| Formula | Symmetry | Case | Theory | Remark | Result | observed |
|---|---|---|---|---|---|---|
| monoclinic Y2O3 | C2/m | at 10 GPa | DFT (r2SCAN) | - | calculated minimum vertical band gap 4.906 eV | Y2O3 (bixbyite, Ia-3) at ambient pressure: band gap 5.5 eV |
| Ga₄AlBAs₆ | No. 156 | biaxially strained by -1% in the (112̄0) plane | DFT (PBEsol) | - | E_strained − E_unstrained 2.165 meV/atom; mean biaxial stress (tension positive) -1.618 GPa | - |
| 15R-ZnS | R3m | - | Stillinger-Weber (force field) | - | V/N 19.7 Å3/atom | volume 19.85 Å³/atom (15-layer polytype, diffraction) |
| ZnSiSbAs | No. 24 | - | DFT (PBEsol) | - | formation energy -0.02 eV per atom | - |
| Ta₅Mn₄Co | No. 123 | - | DFT (r2SCAN) | - | DOS near E_F (about ±0.2 eV) 0.276 states/eV per atom; spin polarization near the Fermi level 31.13 %; largest atomic spin magnetic moment 1.564 μB | - |
| C20H12F2N4O4 | C2/c | +1.5% biaxial strain in the (100) plane, other dimensions held | RS-DDH | - | calculated E_g 3.76 eV | - |
| Mg₃Cu₄Al | No. 139 | - | hybrid DFT (HSE06) | - | formation energy -0.16 eV per atom | - |
| InAlAs2 | P3m1 | - | DFT (PBEsol) | - | formation energy -0.29 eV per atom | - |
| Hg₂Zn₃Se₃Te₂ | No. 8 | - | PET-OMAD-S+D3(BJ) (machine-learned potential) | - | G_H 19.12 GPa; Hill Young's modulus E_H 51.57 GPa; ν_H 0.349; speed of sound (longitudinal, polycrystalline) 3.438 km/s; isotropic aggregate V_S 1.657 km/s; Θ_D (elastic) 187.2 K | - |
| AuRhGeS₄ | No. 74 | - | DFT (r2SCAN) | - | formation energy -0.42 eV per atom | - |
| TiSnPt₂S₈ | No. 12 | - | GFN1-xTB (tight binding) | doubtful | electron band mass 0.92 m_e | - |
| lithium hexafluorostannate | No. 149 | - | DFT (r2SCAN) | - | formation energy -2.96 eV per atom | - |
| MnFeRhGe | F-43m | -2.4% biaxial strain in the (111) plane | DFT (r2SCAN) | - | V/N 12.3 Å3/atom | - |
| Nb₂CSe₂ | No. 166 | initially R3̄m | rVV10 | - | B_0 68 GPa | - |
| BaAg₂ | No. 191 | - | hybrid DFT (HSE06) | - | DOS near E_F (about ±0.2 eV) 0.304 states/eV per atom; ⟨v_F⟩ 8.125 10⁵ m/s | - |
| CeNiHg | P-62m | - | SevenNet-l3i5 (machine-learned potential) | - | B_0 72 GPa | - |
| eta2-AlCu | C2/m | +0.75% biaxial strain in the (001) plane | PET-OMat-S (machine-learned potential) | - | V/N 14.1 Å3/atom | unstrained AlCu (C2/m): volume 14.03 Å³/atom (diffraction) |
| SnGe₂Si₃N₈ | No. 6 | - | DFT (r2SCAN) | - | directionally averaged hole effective mass (harmonic mean) 1.385 m_e | - |
| Sr₂PI | No. 166 | with the lattice vectors of Sr₂AsI | hybrid DFT (HSE06) | - | stiffness matrix element C13 12.53 GPa; stiffness matrix element C33 39.85 GPa; stiffness matrix element C44 13.57 GPa; ν_H 0.225; speed of sound (longitudinal, polycrystalline) 3.527 km/s; isotropic aggregate V_S 2.100 km/s | - |
| RbNiF₆ | No. 166 | - | DFT (r2SCAN) | - | DOS near E_F (about ±0.2 eV) 0.668 states/eV per atom; spin polarization near the Fermi level -99.59 %; largest atomic spin magnetic moment 0.250 μB | - |
| TiV₂Mo | No. 71 | - | DFT (r2SCAN) | - | calculated E_g 0.00 eV | - |
| Li₃Ag₂Cu | No. 38 | biaxially strained by -3% in the (001) plane | DFT (PBEsol) | doubtful | E_strained − E_unstrained 8.201 meV/atom | - |
| K2MgPbI6 | Fm-3m | - | hybrid DFT (HSE06) | - | formation energy -1.20 eV per atom | - |
| CrRu₂Ir₆ | No. 12 | biaxially strained by +1.6% in the (001) plane | MACE-MPA-0 (machine-learned potential) | - | V/N 14.4 Å3/atom | - |
| Ca₄Ni₄Si₃Ge | No. 146 | with the lattice vectors of Ca₄Pt₄Si₃Ge | v2-sregTM | - | DOS near E_F (about ±0.4 eV) 0.435 states/eV per atom | - |
| Ruddlesden-Popper strontium orthostannate | No. 139 | ε = -3% along [110], all other strain components zero | hybrid DFT (HSE06) | - | nearest-neighbor distance averaged over all atoms 2.129 Å; shortest Sn–neighbor distance in the first coordination shell 2.000 Å; longest Sn bond length in the first coordination shell 2.061 Å | - |
| MgZnSi | No. 194 | - | PET-OMat-S (machine-learned potential) | - | G_H 34.85 GPa; Hill Young's modulus E_H 88.13 GPa; stiffness matrix element C11 157.7 GPa; stiffness matrix element C12 77.85 GPa; stiffness matrix element C13 13.46 GPa; stiffness matrix element C33 87.22 GPa | - |
| ScCr₄C₄ | No. 87 | at 6 gigapascals | WC | - | DOS near E_F (about ±0.2 eV) 0.767 states/eV per atom | - |
| dizirconium silicide | No. 140 | - | DFT (r2SCAN) | - | formation energy -0.83 eV per atom | formation enthalpy -50 kcal/mol (CuAl2 type, 298 K) |
| CsInVCl₆ | No. 149 | all spins aligned parallel | HLE16 | - | largest atomic spin magnetic moment 2.881 μB | - |
| Na2MnSnS4 | I-4 | - | DFT (r2SCAN) | - | magnetic moment per atom 0.00 μB/atom | - |
| Fe₅Pt₂ | No. 12 | with the lattice vectors of Fe₅Co₂ | DFT (LDA) | - | calculated E_g 0.00 eV | - |